Computed values

Ti2SnSe6 [P-31m] / r2SCAN+rVV10 / volume: 23.7 A^3/atom
Ga3 Ni1 O3 [#6] / r2SCAN meta-GGA / volume: 11.1 A^3/atom
La2MnIrN4 [C2/m] / r2SCAN meta-GGA / volume: 14.4 A^3/atom
Ag3NiNbO5 [P-1] / r2SCAN+U / volume: 13.4 A^3/atom
C2 Pd3 [#2] / r2SCAN meta-GGA / volume: 13.1 A^3/atom
B3 Co1 Sc1 W2 [#63] / r2SCAN meta-GGA / volume: 10.7 A^3/atom
Be1 Mg2 O3 [#169] / r2SCAN meta-GGA / volume: 9.7 A^3/atom
Ag1 Cs1 [#221] / r2SCAN meta-GGA / volume: 43.6 A^3/atom
Ba1 Ca1 O5 Pd2 [#63] / r2SCAN meta-GGA / volume: 14.3 A^3/atom
Ru3 Tc1 [#187] / r2SCAN meta-GGA / volume: 13.7 A^3/atom
Cr5 La5 O14 [#5] / r2SCAN+U / volume: 12.2 A^3/atom
La1 Ru1 [#194] / r2SCAN meta-GGA / volume: 25.5 A^3/atom
lithiomarsturite (LiCa2Mn2Si5O14(OH)) / r2SCAN+U / volume: 11.4 A^3/atom; vs observed: volume 11.24 Å³/atom (293 K, diffraction)
N4 Y5 [#2] / r2SCAN meta-GGA / volume: 16.6 A^3/atom
orthorhombic MgSnN2 / r2SCAN meta-GGA / volume: 13.9 A^3/atom
Mg1 Si3 [#11] / r2SCAN meta-GGA / volume: 20.4 A^3/atom